DFT results

compound; space group; system; functional; result; lab value
Bi2Ti4O11; C2/m; Si substituting for Bi, 1 in 4; PET-OMat-S (machine-learned potential); substitution energy E_sub -0.7 eV; -
β-FeB; Pnma, orthorhombic; -; CHGNet 0.3.0 (machine-learned potential); volume 8 Å³/atom; volume 8.23 Å³/atom (300 K, diffraction)